We ran HSE06 on trigonal InGa$_{5}$P$_{3}$Sb$_{3}$ (P3m1) and found that its bulk modulus is 62 GPa.
When Co2ZnSi (Cmmm) is calculated with HISS, the volume is 11 Å³/atom.
When In4AsP3 (Cm) is calculated with r²SCAN, the volume is 26 Å³/atom.
When tetragonal SrPtGa$_{2}$Si (I4mm) (in the SrPtAl$_{2}$Si lattice) is calculated with rMS-RPBEl, the density of states within about 0.2 eV of the Fermi level is 0.373 states/eV per atom.
We ran PBEsol+SOC on tetragonal V$_{2}$PtGa (P4/mmm) and found that its density of states within about 0.2 eV of the Fermi level is 1.023 states/eV per atom and its mean Fermi velocity is 2.991 10⁵ m/s.
We ran PBEsol on tetragonal MoCo (P4/mmm) and found that its volume is 12 Å³/atom.
We ran HSE06 on trigonal MgBe$_{5}$S$_{2}$Te$_{4}$ (P3m1) (under uniaxial strain of +3% in the [0001] direction) and found that its lattice constant a is 3.867 Å, its lattice constant c is 19.95 Å, its density is 4.137 g/cm³, its mean distance to the nearest neighbour is 2.328 Å, its shortest distance from Te to its first shell of neighbours is 2.404 Å and its longest distance from Te to its first shell of neighbours is 2.664 Å.
We ran HSE12s on delta-Pd$_{2}$Al$_{3}$ and found that its calculated band gap is 0.0 eV.
When ScV2N (Cmmm) is calculated with LDA, the volume is 12 Å³/atom.
When Ge2STe (Cm) is calculated with HSE06, the calculated smallest direct gap is 1.076 eV.
We ran PBEsol on hexagonal SrPdCd$_{4}$ (P$\bar{6}$m2) (in the SrPdAg$_{4}$ lattice) and found that its resistivity from phonons at 300 K (in the basal plane) is 16.44 μΩ cm, its resistivity from phonons at 300 K (along c) is 11.42 μΩ cm, its electron-phonon coupling constant λ is 0.474 and its electrons' mean free path at 300 K is 8.492 nm.
When tetragonal Fr$_{2}$AuScBr$_{2}$Cl$_{4}$ (I4/mmm) is calculated with HSE06, the calculated band gap is 3.5 eV.
When monoclinic Ti$_{2}$Pt$_{3}$ (C2/m) is calculated with HSE06, the energy of formation is -1.0 eV/atom.
When tetragonal Gd$_{2}$AsN (P4/mmm) is calculated with HSE06, the lowest optical phonon at the zone centre (negative if imaginary) is -183.2 cm⁻¹.
We ran PBEsol on orthorhombic SrPbHf$_{2}$O$_{6}$ (Imm2) (uniaxial ε_[001] = +2%, ε$_{⊥}$ = 0) (remark: without LO-TO splitting) and found that its top optical phonon is 778 cm-1.
We ran HSE06 on orthorhombic Cu$_{4}$AgIn (Cmmm) and found that its bulk modulus is 106 GPa.
We ran r²SCAN on monoclinic Fr$_{3}$At$_{2}$IBr$_{3}$Cl$_{3}$ (Cm) (remark: doubtful) and found that its hole mass (harmonic mean over directions) is 1.485 m_e.
We ran MS2 on tetragonal AgCu$_{2}$I$_{4}$ (I$\bar{4}$) and found that its density of states within about 0.2 eV of the Fermi level is 0.801 states/eV per atom.
When monoclinic Sc$_{2}$InYN$_{4}$ (P2/m) is calculated with PBEsol (remark: doubtful), the static permittivity is 52.
When tetragonal CuScTe$_{2}$ (I$\bar{4}$2d) is calculated with r2SCAN+SOC, the energy of formation is -0.8 eV/atom.
When ceria (CeO$_{2}$) (+1% (111) biaxial strain) is calculated with PBEsol+D3(BJ), the calculated smallest direct gap is 2.078 eV. Experimentally, unstrained CeO2 (fluorite, Fm-3m) has a smallest direct gap of 3.37 eV (powder, diffuse reflectance).
When MgGa2GeN4 (I-42m) (-1.5% uniaxial strain along [001]) is calculated with r²SCAN, the lowest optical phonon at the zone centre (negative if imaginary) is 208.3 cm⁻¹.
When tetragonal Hf$_{2}$TaWC$_{4}$ (I4/mmm) is calculated with HSE06 (remark: doubtful: it includes the strain energy of another functional's geometry), the energy of formation is -0.7 eV/atom.
We ran r²SCAN on orthorhombic SrCa$_{2}$Ga$_{4}$ (Immm) (+3.6% biaxial strain in (001), no Poisson relaxation) and found that its lowest optical phonon at the zone centre (negative if imaginary) is 65.22 cm⁻¹.
When cubic Sc$_{4}$Ni$_{3}$PtSb$_{4}$ (P$\bar{4}$3m) is calculated with r²SCAN, the shear modulus (Hill average) is 67.71 GPa, the Young's modulus (Hill average) is 169.8 GPa, the highest zone-centre vibration of the computed cell is 275.5 cm⁻¹, the energy of mixing from ScPtSb and ScNiSb in the F-43m structure is 12.17 meV/atom, the Poisson's ratio (Hill average) is 0.254 and the longitudinal speed of sound in a polycrystal is 5.276 km/s.
We ran WC on rhombohedral Na$_{4}$BaAs$_{2}$ (R$\bar{3}$m) and found that its calculated smallest direct gap is 0.578 eV.
When rhombohedral BeMg$_{3}$TeS$_{3}$ (R3m) is calculated with GAM, the hole mass (harmonic mean over directions) is 0.777 m_e, the shear modulus (Hill average) is 25.28 GPa, the Young's modulus (Hill average) is 65.42 GPa, the elastic constant C11 is 90.64 GPa and the elastic constant C12 is 33.53 GPa.
When NbTaAl6 (P4/mmm) is calculated with PBEsol, the volume is 16 Å³/atom.
We ran GAM on tetragonal Ca$_{3}$AsBrCl$_{2}$ (P4/mmm) and found that its volume is 29 Å³/atom.
When orthorhombic AlVO$_{4}$ (Cmcm) is calculated with r2SCAN+D3(BJ)-ATM, the static permittivity is 9.
When rhombohedral AlBAsSb (R3m) (at p = 8 GPa) is calculated with r2SCAN+rVV10, the density of states within about 0.2 eV of the Fermi level is 0.267 states/eV per atom and the mean Fermi velocity is 10.46 10⁵ m/s.
We ran HSE12s on tetragonal Ti$_{2}$Ge (I4/mcm) and found that its calculated band gap is 0.0 eV.